{"formula": "Nb₂Pt₃", "sg": "Immm", "xc": "r2SCAN", "lattice parameter a [Å]": 2.802, "unit-cell parameter b [Å]": 4.011, "c-axis lattice parameter [Å]": 14.30, "density [g/cm3]": 15.94, "mean nearest-neighbor separation [Å]": 2.777}
{"formula": "Ta2Te3", "sg": "C2/m", "case": "-0.5% biaxial strain in the (001) plane", "xc": "r2SCAN+D3(BJ)", "lattice parameter a [Å]": 14.53, "unit-cell parameter b [Å]": 3.499, "c-axis lattice parameter [Å]": 12.23, "density [g/cm3]": 9.488, "mean nearest-neighbor separation [Å]": 2.798, "shortest bond length from Te to its first coordination sphere [Å]": 2.775, "experimental value": "Ta2Te3 (C2/m): b = 3.5, c = 12.237 Å (powder, Guinier X-ray diffraction, on the paper's own axes)"}
{"formula": "Cu2HgSiSeTe3", "sg": "Cm", "xc": "r2SCAN", "lattice parameter a [Å]": 8.560, "unit-cell parameter b [Å]": 8.586, "c-axis lattice parameter [Å]": 7.163, "density [g/cm3]": 6.376, "mean nearest-neighbor separation [Å]": 2.494, "conventional-cell β [°]": 126.0}
{"formula": "TiW₂Mo₄Al", "sg": "R3m", "case": "uniaxial strain ε = +1% along [0001]", "xc": "r2SCAN", "lattice parameter a [Å]": 4.450, "c-axis lattice parameter [Å]": 43.83, "density [g/cm3]": 10.95, "mean nearest-neighbor separation [Å]": 2.705, "shortest bond length from Mo to its first coordination sphere [Å]": 2.678, "distance from Mo to its farthest first-shell neighbor [Å]": 3.193}
{"formula": "SrSiO3", "sg": "Pm-3m", "xc": "HSE06", "lattice parameter a [Å]": 3.653, "density [g/cm3]": 5.578, "mean nearest-neighbor separation [Å]": 1.978, "shortest bond length from Si to its first coordination sphere [Å]": 1.826, "distance from Si to its farthest first-shell neighbor [Å]": 1.826, "experimental value": "SrSiO3 (hexagonal SrSiO3): density 3.65 g/cm³ (single crystal)"}
{"formula": "Ag₂Bi₂ZrO₄Se₂", "sg": "I4/mmm", "case": "biaxially strained by -0.75% in the (001) plane", "xc": "r2SCAN", "lattice parameter a [Å]": 3.804, "c-axis lattice parameter [Å]": 25.06, "density [g/cm3]": 8.673, "mean nearest-neighbor separation [Å]": 2.446, "shortest bond length from O to its first coordination sphere [Å]": 2.271, "distance from O to its farthest first-shell neighbor [Å]": 2.689}
{"formula": "TiZnIn₂", "sg": "P4/mmm", "xc": "PBEsol", "lattice parameter a [Å]": 4.209, "c-axis lattice parameter [Å]": 4.093, "density [g/cm3]": 7.853, "mean nearest-neighbor separation [Å]": 2.935}
{"formula": "PdGe₂", "sg": "Cmce", "case": "uniaxial strain ε = +3% along [001]", "xc": "r2SCAN", "lattice parameter a [Å]": 11.51, "unit-cell parameter b [Å]": 5.945, "c-axis lattice parameter [Å]": 6.161, "density [g/cm3]": 7.934, "mean nearest-neighbor separation [Å]": 2.591, "shortest bond length from Ge to its first coordination sphere [Å]": 2.568}
{"formula": "Ta₃Ni₄", "sg": "I4/mmm", "case": "biaxially strained by -0.8% in the (110) plane", "xc": "r2SCAN", "lattice parameter a [Å]": 3.140, "c-axis lattice parameter [Å]": 19.23, "density [g/cm3]": 13.63, "mean nearest-neighbor separation [Å]": 2.554, "shortest bond length from Ta to its first coordination sphere [Å]": 2.553, "distance from Ta to its farthest first-shell neighbor [Å]": 3.140}
{"formula": "SnGe3Si6", "sg": "Imm2", "xc": "r2SCAN", "lattice parameter a [Å]": 3.964, "unit-cell parameter b [Å]": 3.965, "c-axis lattice parameter [Å]": 28.12, "density [g/cm3]": 3.795, "mean nearest-neighbor separation [Å]": 2.409}
{"formula": "ordered K₀.₂₅Li₀.₇₅TaO₃", "sg": "Im3̄", "xc": "PBEsol", "lattice parameter a [Å]": 7.609, "density [g/cm3]": 7.355, "mean nearest-neighbor separation [Å]": 2.043}
{"formula": "C₅H₁₀N₂O₆", "sg": "P2₁", "case": "under 2 GPa pressure", "xc": "r2SCAN+D3(BJ)", "lattice parameter a [Å]": 6.179, "unit-cell parameter b [Å]": 6.644, "c-axis lattice parameter [Å]": 8.871, "density [g/cm3]": 1.774, "mean nearest-neighbor separation [Å]": 1.088, "shortest bond length from O to its first coordination sphere [Å]": 0.993, "experimental value": "C5H10N2O6 (P21): a = 6.641, b = 6.916, c = 9.05 Å (80 K, X-ray diffraction, on the paper's own axes)"}
{"formula": "TiAlO₃", "sg": "R3̄", "xc": "r2SCAN", "lattice parameter a [Å]": 4.897, "c-axis lattice parameter [Å]": 13.78, "density [g/cm3]": 4.278, "mean nearest-neighbor separation [Å]": 1.886}
{"formula": "Mn3NbAg8", "sg": "P3m1", "case": "at 10 GPa", "xc": "PBEsol", "lattice parameter a [Å]": 5.190, "c-axis lattice parameter [Å]": 8.309, "density [g/cm3]": 9.600, "mean nearest-neighbor separation [Å]": 2.669, "mean radius of the first coordination shell around the silver site [Å]": 2.771}
{"formula": "ZrSnS2Se2", "sg": "P3m1", "case": "-1.2% biaxial strain in the (0001) plane", "xc": "r2SCAN+D3(BJ)", "lattice parameter a [Å]": 3.690, "c-axis lattice parameter [Å]": 12.16, "density [g/cm3]": 5.002, "mean nearest-neighbor separation [Å]": 2.605, "shortest bond length from S to its first coordination sphere [Å]": 2.554, "distance from S to its farthest first-shell neighbor [Å]": 2.583}
{"formula": "InGaAlSb₃", "sg": "P1", "case": "P1 ordering", "xc": "PBEsol", "remark": "doubtful: the cells may differ in a second way, such as a distortion that only some of them made, so their differences needn't come from the stated change", "lattice parameter a [Å]": 7.679, "unit-cell parameter b [Å]": 7.966}
{"formula": "cubic Laves phase lanthanum dialuminide", "sg": "Fd3̄m", "xc": "r2SCAN", "lattice parameter a [Å]": 8.131, "density [g/cm3]": 4.766, "mean nearest-neighbor separation [Å]": 3.040, "experimental value": "a = 8.18 Å (C15 (Cu2Mg type), diffraction), density 4.74 g/cm³ (X-ray density)"}
{"formula": "Pb2RuTaO6", "sg": "P4/mmm", "case": "at 15 GPa", "xc": "r2SCAN", "lattice parameter a [Å]": 3.937, "c-axis lattice parameter [Å]": 7.834, "density [g/cm3]": 10.84, "mean nearest-neighbor separation [Å]": 2.088, "shortest bond length from Ru to its first coordination sphere [Å]": 1.968, "distance from Ru to its farthest first-shell neighbor [Å]": 1.987}
{"formula": "zincblende magnesium selenide", "xc": "HSE06", "lattice parameter a [Å]": 5.954, "density [g/cm3]": 3.251, "mean nearest-neighbor separation [Å]": 2.578, "shortest bond length from Mg to its first coordination sphere [Å]": 2.578, "distance from Mg to its farthest first-shell neighbor [Å]": 2.578, "experimental value": "MgSe (phase not stated): density 4.21 g/cm³"}
{"formula": "arsenic dioxide (AsO₂)", "sg": "Pmna", "case": "under 4.5 GPa pressure", "xc": "r2SCAN+D3(BJ)", "lattice parameter a [Å]": 5.947, "unit-cell parameter b [Å]": 4.853, "c-axis lattice parameter [Å]": 5.072, "density [g/cm3]": 4.851, "mean nearest-neighbor separation [Å]": 1.776, "shortest bond length from As to its first coordination sphere [Å]": 1.770}
{"formula": "CrRh₃", "sg": "Pm3̄m", "xc": "r2SCAN", "lattice parameter a [Å]": 3.790, "density [g/cm3]": 11.00, "mean nearest-neighbor separation [Å]": 2.680, "shortest bond length from Cr to its first coordination sphere [Å]": 2.680, "distance from Cr to its farthest first-shell neighbor [Å]": 2.680}
{"formula": "Ag₂CuIn₄", "sg": "C2/m", "case": "under 2 GPa pressure", "xc": "r2SCAN", "lattice parameter a [Å]": 12.39, "unit-cell parameter b [Å]": 4.319, "c-axis lattice parameter [Å]": 5.713, "density [g/cm3]": 8.511, "mean nearest-neighbor separation [Å]": 2.664, "shortest bond length from Cu to its first coordination sphere [Å]": 2.628}
{"formula": "Ca2CrP3", "sg": "P-1", "case": "-3% biaxial strain in the (001) plane", "xc": "r2SCAN", "lattice parameter a [Å]": 5.881, "unit-cell parameter b [Å]": 6.020, "c-axis lattice parameter [Å]": 7.568, "density [g/cm3]": 3.174, "mean nearest-neighbor separation [Å]": 2.410, "shortest bond length from Cr to its first coordination sphere [Å]": 2.180}
{"formula": "C₄H₈I₄Sn", "sg": "P4̄2₁c", "xc": "r2SCAN+D3(BJ)", "lattice parameter a [Å]": 9.316, "c-axis lattice parameter [Å]": 7.310, "density [g/cm3]": 3.572, "mean nearest-neighbor separation [Å]": 1.400, "shortest bond length from H to its first coordination sphere [Å]": 1.086, "distance from H to its farthest first-shell neighbor [Å]": 1.087, "experimental value": "a = 9.402, c = 7.405 Å (298 K, diffraction)"}
{"formula": "ordered Ta₁.₅Nb₀.₅O₅", "sg": "Cm", "xc": "r2SCAN", "lattice parameter a [Å]": 7.687, "unit-cell parameter b [Å]": 7.725, "c-axis lattice parameter [Å]": 6.810, "density [g/cm3]": 6.814, "mean nearest-neighbor separation [Å]": 1.932, "conventional-cell β [°]": 106.5}
{"formula": "Ru₄Cu₃Al₃", "sg": "Cm", "xc": "r2SCAN", "lattice parameter a [Å]": 15.29, "unit-cell parameter b [Å]": 2.888, "c-axis lattice parameter [Å]": 6.065, "density [g/cm3]": 8.581, "mean nearest-neighbor separation [Å]": 2.554, "conventional-cell β [°]": 102.3}
{"formula": "C₁₀H₆Cl₂N₂S₂", "sg": "P1̄", "xc": "r2SCAN+D3(BJ)", "remark": "doubtful: two programs disagree under rVV10", "lattice parameter a [Å]": 6.220}
{"formula": "Pd₃AuZn", "sg": "C2/c", "xc": "r2SCAN", "lattice parameter a [Å]": 4.738, "unit-cell parameter b [Å]": 13.99, "c-axis lattice parameter [Å]": 4.755, "density [g/cm3]": 12.76, "mean nearest-neighbor separation [Å]": 2.731, "conventional-cell β [°]": 106.2}
{"formula": "AuCuIn2Bi4", "sg": "P3m1", "case": "-0.5% biaxial strain in the (0001) plane", "xc": "r2SCAN", "lattice parameter a [Å]": 4.505, "c-axis lattice parameter [Å]": 12.47, "density [g/cm3]": 10.05, "mean nearest-neighbor separation [Å]": 2.927, "shortest bond length from In to its first coordination sphere [Å]": 2.933, "distance from In to its farthest first-shell neighbor [Å]": 3.506}
{"formula": "CaPb3Ge2O8", "sg": "C2", "case": "-0.5% uniaxial strain along [010]", "xc": "HSE06", "lattice parameter a [Å]": 6.975, "unit-cell parameter b [Å]": 9.794, "c-axis lattice parameter [Å]": 6.971, "density [g/cm3]": 7.177, "mean nearest-neighbor separation [Å]": 1.932, "shortest bond length from Ca to its first coordination sphere [Å]": 2.371}
{"formula": "Ga₂B₄As₃Sb₃", "sg": "P3m1", "xc": "r2SCAN", "lattice parameter a [Å]": 3.758, "c-axis lattice parameter [Å]": 18.57, "density [g/cm3]": 5.650, "mean nearest-neighbor separation [Å]": 2.233}
{"formula": "Hf₃V₄N₇", "sg": "C2/m", "xc": "r2SCAN", "lattice parameter a [Å]": 10.03, "unit-cell parameter b [Å]": 3.037, "c-axis lattice parameter [Å]": 9.403, "density [g/cm3]": 9.736, "mean nearest-neighbor separation [Å]": 2.066, "conventional-cell β [°]": 93.83}